With r2SCAN+rVV10, we obtain for stannite Cu2HgSnSe4 (space group No. 121) a net magnetization of 0.00 μ_B/atom.
Calculations on FeB2O4 (space group No. 15) with HSE06 yield a theoretical minimum direct band gap of 3.65 eV, a calculated density of 4.18 g/cm^3 and a ΔE vs. competing phases of 32 meV per atom.
Calculations on TlGaSe2 (space group I4/mcm) with r²SCAN yield a calculated density of 6.77 g/cm^3, a cohesion energy of 2.63 eV/atom and a D(E_F) of 0.035 per eV per atom. In experiments on it, the density is 6.72 g/cm³ (TlSe type, high-pressure form II, directly measured density).
With the study of doping limits (r2SCAN+rVV10, against HSE06's band edges), we obtain for Ge4SeS3 (space group P-1) a CBM energy minus n-type Fermi-level pinning energy of 0.69 eV and an E_F − E_V at the p-type doping limit of -0.29 eV.
With r²SCAN, we obtain for Co16ZnSi15 (space group Fm-3m) a formation enthalpy of -0.35 eV/atom.
With r2SCAN+rVV10, we obtain for CdInAsS (space group No. 29) a formation enthalpy of -0.55 eV/atom.
Calculations on La2Pd3Ag4 (space group No. 63) (treated as non-magnetic) with r²SCAN yield a formation enthalpy of -0.50 eV/atom.
With r2SCAN+U+rVV10, we obtain for CrP2O7 (space group P21) a largest atom-resolved magnetic moment of 1.75 μB, a saturation magnetic polarisation J_s of 0.19 T and a magnetic energy difference ΔE = E_other − E_FM (lowest-energy other order) of 5 meV per magnetic atom.
With RPBE, we obtain for the (100) surface of cubic Laves phase HfNi2 a N adsorption energy (RPBE) of -1.35 eV.
With r²SCAN, we obtain for the (10-10) surface of Ti2SnN (space group No. 194) an E_vac − E_F of 3.61 eV.
With r²SCAN, we obtain for the (110) surface of Hf5Te4 (space group No. 87) a r2SCAN E_ads(H2O, molecular) of -0.78 eV.
With PBEsol, we obtain for the (130) surface of Zr3GaC (space group No. 63) a surface energy per unit area of 1.94 J/m2.
Calculations on MgTi4N5 (space group No. 166) with r²SCAN yield a compression modulus of 261 GPa.
With r²SCAN, we obtain for the (100) surface of Pt3Bi4Te2 (space group No. 4) (remark: on the BiTe side of (100), O next to Bi, H to Pt) a r2SCAN E_act for surface dissociation of H2O (gas-phase initial state) of 0.93 eV, a dissociation barrier of adsorbed H2O (r2SCAN) of 1.16 eV, an E_TS for H2O dissociation in r2SCAN of 0.925 eV and a r2SCAN dissociative adsorption energy of H2O (adjacent fragments) of 0.67 eV.
Calculations on ScZr5N6 (space group No. 12) with PBEsol yield a net magnetization of 0.00 μ_B/atom.
Calculations on Mg2Al2S5 (space group No. 164) with optB86b-vdW yield a volume of 20.0 A^3/atom.
Calculations on Ag8Al8OS15 (space group C2) (no spin) with r²SCAN yield a volume of 20.9 A^3/atom.
With r2SCAN, against HSE06's band edges, we obtain for Se at an interstitial site in bixbyite diindium trioxide (space group No. 206) a donor ionization energy ΔE_D from the conduction band edge of 0.05 eV and a deepest defect level measured from the nearest band edge of 1.25 eV.
With r²SCAN, we obtain for ZnAl2GeN4 (space group No. 121) a compression modulus of 200 GPa.
With r²SCAN, we obtain for the neutral Pd vacancy in RhPd2 (space group No. 139) (Pd-rich) a formation energy of 1.62 eV.
Calculations on InAsTe3 (space group No. 11) with r2SCAN+rVV10 yield a formation enthalpy of -0.19 eV/atom.
Calculations on YPt2Si (space group Pnma) with r²SCAN yield a calculated density of 12.07 g/cm^3, a ΔE vs. competing phases of -3 meV per atom, a cohesion energy of 6.28 eV/atom and a D(E_F) of 0.37 per eV per atom.
With r2SCAN+rVV10, we obtain for Zr5GeSb3 (space group No. 193) a volume of 21.0 A^3/atom.
With r²SCAN, we obtain for BaMg8Zn4 (space group I4/mmm) a formation enthalpy of -0.11 eV/atom.
Calculations on the (310) surface of Zr4TiN5 (space group No. 87) with r²SCAN yield an E_vac − E_F of 2.21 eV.
Calculations on indium(III) tungstate (space group No. 60) with HSE06 yield a volume of 19.1 A^3/atom. Measurements on it find a volume of 18.38 Å³/atom (diffraction).
Calculations on the (11-26) surface of Zr3N (space group No. 167) with r²SCAN yield an E_vac − E_F of 3.15 eV.
Calculations on the (010) surface of Te2SeO7 (space group No. 31) with r²SCAN yield an ionization potential of 8.38 eV.
With r2SCAN+rVV10, we obtain for In16BAs15 (space group No. 217) a formation enthalpy of -0.26 eV/atom.
Calculations on RbCu2VS4 (space group No. 40) with r2SCAN, averaged at 300 K, over all directions yield an average hole effective mass of 1.88 m₀.
With r²SCAN, we obtain for Sr2CaIrO6 (space group P21/c) a calculated density of 6.07 g/cm^3, a ΔE vs. competing phases of -42 meV per atom and a cohesion energy of 5.35 eV/atom.
Calculations on Na on La's site in La2O2(O2) (space group C2/m) with the study of a defect (r2SCAN, against HSE06's band edges, with one trapped carrier's self-interaction removed) yield a formation energy of the defect with the Fermi level at mid-gap, under growth conditions that favour it of -0.63 eV and a defect formation energy at mid-gap on the lowest-energy site under the most favorable growth conditions of -0.63 eV.